## AsGa3N4 [P3m1, trigonal]
rSCAN results
remark: doubtful: it includes the strain energy of another functional's geometry
formation energy: -0.10 eV per atom

## molybdenum zirconium vanadium silicide MoZrV2Si4 [Pmm2, orthorhombic]
r2SCAN results
density of states within about 0.2 eV of the Fermi level: 0.566 states/eV per atom

## S2SeZn3 [P2/m, monoclinic]
LDA results
volume: 16.8 Å³ per atom

## Mn3AsC [Pm-3m]
PBE results
remark: not the ground state
density of states within about 0.2 eV of the Fermi level: 0.860 states/eV per atom
spin polarisation near the Fermi level: 19.48 %
largest spin moment on one atom: 1.032 μB

## HfZr2SnO8 [Amm2]
PBEsol results
mean electron effective mass: 0.53 electron masses

## Li16Ta2N8O [R-3]
SevenNet-l3i5 (machine-learned potential) results
formation energy: -0.95 eV per atom

## ordered Sn0.3Si0.7 [R3m, rhombohedral]
PBEsol results
formation energy: 0.13 eV per atom

## spinel CoCr2O4 [Fd-3m]
optB88-vdW results
net magnetic moment: 0.43 μB per atom
lab value: saturation moment per atom 0.0257 μB (spinel, 0 K)

## Ru2PtIrSi4 [Pm]
PBEsol results
remark: doubtful: it includes the strain energy of another functional's geometry
formation energy: -0.70 eV per atom

## L10 PdPt [P4/mmm, tetragonal]
PBEsol results
volume: 14.8 Å³ per atom

## ordered Zr0.5Ti0.5O2 [C2/m, monoclinic], (010) biaxial strain, ε = +1.5%
r2SCAN results
remark: without LO-TO splitting
highest zone-center phonon frequency: 827 cm⁻¹
lab value: unstrained Zr0.5Ti0.5O2 (alloy, Pbcn): highest zone-centre phonon 799 cm⁻¹ (Raman spectroscopy)

## BaNiO6SrW [F-43m, cubic]
PBEsol+U results
largest spin moment on one atom: 1.715 μB

## intermetallic PdAuAgBi [R-3m, rhombohedral]
LDA results
density of states within about 0.2 eV of the Fermi level: 0.311 states/eV per atom

## Nb2Cu3Ag [R-3m]
PET-OMat-S (machine-learned potential) results
lowest optical phonon at the zone centre (negative if imaginary): 80.24 cm⁻¹

## Ba2TiMnO6 [P4/mmm], on the lattice of Ba2ZrMnO6
PBE results
net magnetic moment: 0.30 μB per atom

## rubidium iron nickel fluoride Rb3FeNi2F9 [P6_3/mmc, hexagonal]
PBE+U results
lattice constant a: 6.009 Å
lattice constant c: 14.52 Å

## BeCdZn6S8 [P-42m]
PBE results
lowest optical phonon at the zone centre (negative if imaginary): 56.45 cm⁻¹
mean electronic relative permittivity: 5.886
long-wavelength refractive index (mean over directions): 2.426
birefringence (extraordinary less ordinary index): -0.004

## Ta2O5 [Pmm2], -1.5% uniaxial strain along [010]
PBEsol results
longest distance from O to its first shell of neighbours: 2.132 Å
mean transverse strain: 0.321 %

## nickel monosilicide (NiSi) [P6_3/mmc, hexagonal], starting from the NiAs-type structure
MACE-MPA-0 (machine-learned potential) results
energy relative to the P213 structure: 62.41 meV/atom

## scheelite-type calcium selenate
PBEsol results
remark: doubtful
computed band gap: 3.56 eV

## paraelectric antimony sulfoiodide, uniaxial [010] strain of +1.2%
r²SCAN+D3(BJ) results
remark: doubtful: the result may have an error that comes from the set-up or the analysis
mean electron effective mass: 0.37 electron masses

## GaInN4ScY [P2/m, monoclinic]
GLLB-SC results
hole mass (harmonic mean over directions): 0.587 m_e

## KPb2PCl2 [P-6m2]
PW91 results
hole mass (harmonic mean over directions): 0.615 m_e

## AlB3N2P2 [R3m, rhombohedral]
B3LYP results
computed smallest direct gap: 2.546 eV

## intermetallic Fe2RuPd2Ni3 [Pmm2, orthorhombic], (010) biaxial strain, ε = +0.75%
PBE results
lattice constant a: 3.756 Å
lattice constant b: 3.776 Å
lattice constant c: 7.257 Å
density: 9.707 g/cm³
mean distance to the nearest neighbour: 2.553 Å
shortest distance from Ni to its first shell of neighbours: 2.495 Å

## ordered YSc0.5In0.5N2 [Cm, monoclinic], uniaxial [100] strain of -2.25%, laterally clamped
LDA results
mean electron effective mass: 0.36 electron masses

## cubic GeTe [Fm-3m]
WC results
computed smallest direct gap: 0.356 eV

## CaHgOSe [P3m1, trigonal]
MACE-MPA-0 (machine-learned potential) results
volume: 24.4 Å³ per atom

## Mo6CaS8 [R-3], +0.8% uniaxial strain along [0001]
PBEsol results
remark: doubtful
density of states within about 0.4 eV of the Fermi level: 0.454 states/eV per atom

## Li6NBr3 [I4/m], started as I4/m
SevenNet-l3i5+D3(BJ) (machine-learned potential) results
volume: 16.6 Å³ per atom
lab value: Li6NBr3 (Fm-3m): volume 17.59 Å³/atom (diffraction)

## intermetallic AlCo [Pm-3m, cubic], in the unit cell of TiCo
PBEsol results
elastic constant C44: 104.2 GPa
largest spin moment on one atom: 0.000 μB
Poisson's ratio (Hill average): 0.210
longitudinal speed of sound in a polycrystal: 6.304 km/s
transverse speed of sound in a polycrystal: 3.820 km/s
elastic Debye temperature: 538.3 K
lab value: unstrained AlCo (Pm-3m): Debye temperature 630 K (calorimetric, adiabatic low-temperature calorimetry)

## carbon dioxide (CO2) [C2, monoclinic], (001) biaxial strain, ε = -3%
PBEsol results
energy relative to the unstrained cell: 16.11 meV/atom
mean in-plane stress, positive in tension: -9.046 GPa